Q: What does HSE06+D3(BJ) give for palladium tetrafluoride (#64) (remark: doubtful)?
A: The calculated energy gap is 0.9 eV.

Task: estimate the DFT-r2SCAN result for antimony replacing arsenic in platinum nickel arsenide (Pt5NiAs) (#47) (1 in 4) (remark: doubtful: the cells may be in different spin or electronic states, so their differences needn't come from the stated change).
Answer: DOS within ~0.4 eV of EF 0.680 states/eV per atom and largest on-site spin moment 1.271 μ_B

Task: estimate the DFT-r2SCAN result for Lu substituting for Ba (site 2 of 2) in Ba4NiSbO8 (P2/m) (1 in 8).
Answer: unit-cell parameter a 5.697 angstrom, lattice parameter b 5.702 angstrom, c-axis length 7.181 angstrom, average of the 9 shortest interatomic distances from the doping site 2.559 angstrom and relative change in volume per atom -1.491 %

Q: What does DFT-r2SCAN give for a (10-10) slab of barium iridate (#186) (9.9 Å film)?
A: The electron work function is 2.9 eV.

Task: estimate the PBEsol+D3 result for a two-dimensional crystal of indium gallium selenide (InGaSe2) (#156) (1 layer) (remark: doubtful).
Answer: VBM depth below vacuum 5.8 eV

Task: estimate the DFT-PBEsol result for rhenium replacing germanium in manganese cobalt germanide (Mn2CoGe) (#216) (1 in 8) (remark: doubtful).
Answer: DOS within ~0.4 eV of EF 0.755 states/eV per atom, near-EF spin polarization 53.48 %, total spin magnetic moment of the cell 26.94 μ_B and largest on-site spin moment 3.068 μ_B

Q: What does WC give for MgSc2Si2 (P4/mbm)?
A: The DOS within ~0.4 eV of EF is 0.405 states/eV per atom.

Task: estimate the DFT-HSE06 result for a (110) slab of intermetallic ScZr2Zn3 (#123) (9.3 Å film) (remark: doubtful: it includes the strain energy of another functional's geometry).
Answer: specific surface energy 1.7 J/m^2

Q: What does optPBE-vdW give for a (0001) slab of intermetallic Ti2Pt3Zn2 (#166) (13.2 Å film)?
A: The specific surface energy is 0.9 J/m^2.

Q: What does DFT-r2SCAN give for U2TlSe6 (Immm)?
A: The volume per atom is 28 A^3/atom.
As measured, it has a volume of 26.97 Å³/atom (100 K, diffraction).

Task: estimate the DFT-r2SCAN result for MgInBi (Pnma) (remark: without LO-TO splitting).
Answer: highest Γ-point phonon frequency 188 cm⁻¹

Q: What does rMS-RPBEl give for a neutral vacant cobalt site in iron cobalt sulfide (FeCo2S4) (#141) (28-atom cell, from the pure elements) (remark: doubtful: it includes the strain energy of another functional's geometry)?
A: The formation energy E_f is 1.7 eV.

Task: estimate the MACE-MPA-0 (machine-learned potential) result for a (101) slab of intermetallic MnRh5In4 (#123) (6.2 Å film).
Answer: specific surface energy 1.8 J/m^2

Task: estimate the DFT-r2SCAN result for N substituting for O in AgSO4 (I-4) (1 in 16).
Answer: DOS within ~0.4 eV of EF 0.314 states/eV per atom

Task: estimate the r2SCAN+rVV10 result for Na2MnGeO4 (#7).
Answer: largest on-site spin moment 4.173 μ_B

Q: What does MACE-MPA-0 (machine-learned potential) give for niobium replacing titanium in intermetallic TiPd6In (#123) (1 in 4)?
A: The substitution energy is 0.6 eV.